## BaCu$_{3}$O$_{5}$Sr in Amm2, -3% biaxial strain in (001), no Poisson relaxation
r2SCAN results
remark: without LO-TO splitting
top zone-centre optical mode: 615 cm^-1

## Cl$_{6}$KMo in R$\bar{3}$
PET-OMat-S (machine-learned potential) results
remark: without LO-TO splitting
top zone-centre optical mode: 344 cm^-1

## LiNbO$_{6}$Sc$_{2}$ in R3, +1.5% (0001) biaxial strain
MACE-MPA-0 (machine-learned potential) results
remark: without LO-TO splitting
top zone-centre optical mode: 693 cm^-1

## Ca2N2H in C2/c
PET-OMat-S (machine-learned potential) results
remark: without LO-TO splitting
top zone-centre optical mode: 1260 cm^-1

## HgCdSSe in P63mc
LDA results
remark: without LO-TO splitting
top zone-centre optical mode: 283 cm^-1

## GaHf$_{2}$O in R3m, at the lattice parameters of Ti$_{2}$GaO
PBEsol results
remark: without LO-TO splitting
top zone-centre optical mode: 620 cm^-1

## Ca2MgZn3 in R-3m
PBEsol results
remark: without LO-TO splitting
top zone-centre optical mode: 267 cm^-1

## BeCd$_{2}$Te$_{3}$ in P3m1, -1.2% (0001) biaxial strain
PBEsol results
remark: without LO-TO splitting
top zone-centre optical mode: 473 cm^-1

## Cd$_{2}$SSe$_{3}$Sn$_{2}$ in R3m, at the lattice parameters of Sn$_{2}$Ge$_{2}$SSe$_{3}$
MACE-MPA-0 (machine-learned potential) results
remark: without LO-TO splitting
top zone-centre optical mode: 194 cm^-1

## Cu3Au-type MnPt$_{3}$, -0.8% (110) biaxial strain
PET-OMat-S (machine-learned potential) results
remark: without LO-TO splitting
top zone-centre optical mode: 204 cm^-1

## BaIn$_{2}$ in Imma
SevenNet-l3i5 (machine-learned potential) results
remark: without LO-TO splitting
top zone-centre optical mode: 103 cm^-1

## NiV in P4/mmm
HSE06 results
remark: without LO-TO splitting
top zone-centre optical mode: 292 cm^-1

## MnO$_{3}$Sr$_{2}$ in Immm, at the lattice parameters of Sr$_{2}$CuO$_{3}$
PBEsol results
remark: without LO-TO splitting
top zone-centre optical mode: 525 cm^-1

## Bi$_{4}$Ga$_{4}$InP in R3m
r2SCAN results
remark: without LO-TO splitting
top zone-centre optical mode: 301 cm^-1

## NiRhSc$_{2}$ in P4/mmm
PBEsol results
remark: without LO-TO splitting
top zone-centre optical mode: 309 cm^-1

## Ag$_{3}$Zr$_{2}$ in I4/mmm
GAM results
remark: without LO-TO splitting
top zone-centre optical mode: 169 cm^-1

## AgZnGe in F-43m
rev-vdW-DF2 results
remark: without LO-TO splitting
top zone-centre optical mode: 158 cm^-1

## NaGaSe2 in P-3m1
PET-OMat-S (machine-learned potential) results
remark: without LO-TO splitting
top zone-centre optical mode: 237 cm^-1

## CuFe$_{3}$Ge$_{2}$Ni$_{2}$ in Fmmm
PBEsol results
remark: without LO-TO splitting
top zone-centre optical mode: 302 cm^-1

## Ca2Pd4SiGeBi2 in Amm2
r2SCAN results
remark: without LO-TO splitting
top zone-centre optical mode: 315 cm^-1

## Si$_{2}$TiW$_{2}$Zr in P4mm
PBEsol results
remark: without LO-TO splitting
top zone-centre optical mode: 399 cm^-1

## orthorhombic CaO$_{3}$Zr
PBEsol results
remark: without LO-TO splitting
top zone-centre optical mode: 760 cm^-1

## PSc$_{3}$Te$_{2}$ in I4/mmm, at the lattice parameters of In$_{3}$PTe$_{2}$
r2SCAN results
remark: doubtful: it relaxed to a cell whose proportions differ from the given one's by over 8%; without LO-TO splitting
top zone-centre optical mode: 409 cm^-1

## TlHSe in P-1
HSE06+D3(BJ) results
remark: without LO-TO splitting
top zone-centre optical mode: 4264 cm^-1

## chalcopyrite AgInSe2 in I-42d
LDA results
remark: without LO-TO splitting
top zone-centre optical mode: 211 cm^-1
observed: highest zone-centre phonon 219 cm⁻¹ (single crystal, polarised far-infrared reflectivity at room temperature)

## ZrTaSi in I4/mmm, +1.5% shear strain between [001] and [100]
r2SCAN results
remark: without LO-TO splitting
top zone-centre optical mode: 352 cm^-1

## Pt4Pd3Si in I4/mmm, +3.38% shear strain between [110] and [001]
r2SCAN results
remark: without LO-TO splitting
top zone-centre optical mode: 254 cm^-1

## CuF3 in R-3c, -1.2% biaxial strain in the (10-10) plane
PBEsol results
remark: without LO-TO splitting
top zone-centre optical mode: 568 cm^-1

## Pt3Cu2Ge in Cmmm, on the lattice of Ni3Cu2Ge
MACE-MPA-0 (machine-learned potential) results
remark: without LO-TO splitting
top zone-centre optical mode: 326 cm^-1

## Mg$_{5}$SSe$_{4}$ in I4/mmm
HSE06 results
remark: without LO-TO splitting
top zone-centre optical mode: 325 cm^-1

## Sc2RhZn in P4/mmm
MACE-MPA-0 (machine-learned potential) results
remark: without LO-TO splitting
top zone-centre optical mode: 198 cm^-1

## MnO$_{6}$SnSr$_{2}$ in I4/m, +2.4% (001) biaxial strain
r2SCAN results
remark: without LO-TO splitting
top zone-centre optical mode: 771 cm^-1